We ran GGA-PBE on a (10-10) slab of NiFe (R-3m) (5.7 Å film) and found that its work function φ is 4.58 eV. When the (11-20) surface of Ga2NP (R3m) (3.5 Å film) is calculated with PBE+D4, the calculated E<sub>g</sub> (direct) is 2.484 eV. We ran GGA-PBEsol on a (010) slab of TaPtAl<sub>2</sub> (Pmc2<sub>1</sub>) (11.3 Å film) and found that its electronic DOS in a window of about ±0.2 eV centered on the Fermi energy is 0.777 states/eV per atom. When SbAsTa<sub>2</sub>O<sub>8</sub> (P1) is calculated with HSE06@PBE, the calculated electronic band gap is 3.76 eV. When Cu<sub>Li</sub> in wurtzite lithium bromide (1 in 18) is calculated with r²SCAN, the energy of substitution is 2.90 eV. In experiments on TiO2 (rutile, P42/mnm), the mean surface energy is 2.2 J/m² (anhydrous surface). When the (100) surface of rutile TiO2 (P42/mnm) (11.5 Å film) is calculated with SevenNet-l3i5 (machine-learned potential), the surface energy γ is 0.66 J m-2. We ran GGA-PBE on a (11-20) slab of ordered TiPtGe<sub>0.5</sub>Si<sub>0.5</sub> (R3m) (8.3 Å film) and found that its ionization energy is 4.06 eV. We ran PBE+D3(BJ) on a sheet of NbWMo2S8 (Cm) (2 layers) and found that its cleaving energy is 0.62 J m-2. When TaWMoAs<sub>3</sub> (Pm) is calculated with LDA, the unit-cell edge length a is 3.325 Å, the unit-cell parameter b is 3.351 Å, the c-axis length is 8.814 Å, the mass density is 11.80 g/cc, the average distance from each atom to its closest neighbor is 2.544 Å and the mean separation ⟨d⟩ between arsenic and its 6 closest neighbors is 2.550 Å. We ran MACE-MPA-0 (machine-learned potential) on a (010) slab of W<sub>2</sub>MoSi<sub>6</sub> (Fmmm) (7.9 Å film) and found that its surface energy γ is 2.30 J m-2. Experimentally, AuI (P42/ncm) has a = 4.355, c = 13.709 Å (295 K, synchrotron powder XRD) and a density of 8.25 g/cm³ (tetragonal). When aurous iodide (P4<sub>2</sub>/ncm) is calculated with PBE+D3(BJ), the unit-cell edge length a is 4.262 Å, the c-axis length is 13.93 Å, the mass density is 8.500 g/cc, the average distance from each atom to its closest neighbor is 2.663 Å and the average interlayer distance d is 6.965 Å. When P<sub>As</sub><sup>0</sup> (site 4 of 5) in Al<sub>6</sub>PAs<sub>5</sub> (P3m1) (36-atom cell, from the pure elements) is calculated with PBE+D3 (remark: doubtful: it includes the strain energy of another functional's geometry), the formation enthalpy is -0.36 eV. When AuSbS<sub>2</sub> (P4mm) is calculated with PET-MAD-S 1.6 (machine-learned potential) (remark: doubtful: it includes the strain energy of another functional's geometry), the formation enthalpy is 0.05 eV per atom. When a (100) slab of B<sub>2</sub>AlN<sub>3</sub> (I-4m2) (8.2 Å film) is calculated with PBE+D3(BJ) (remark: doubtful: it includes the strain energy of another functional's geometry), the surface energy γ is 2.40 J m-2. We ran r²SCAN on Ge<sub>2</sub>BiSbTe<sub>2</sub>Se<sub>3</sub> (Cm) (remark: doubtful: it includes the strain energy of another functional's geometry) and found that its ΔH<sub>mix</sub> relative to Ge<sub>2</sub>BiSbTe<sub>5</sub> (Cm) and Ge<sub>2</sub>BiSbSe<sub>5</sub> (Cm) is 4.445 meV/atom. We ran SevenNet-0 (machine-learned potential) on a (111) slab of cubic europous fluoride (13.3 Å film) and found that its surface energy γ is 0.30 J m-2.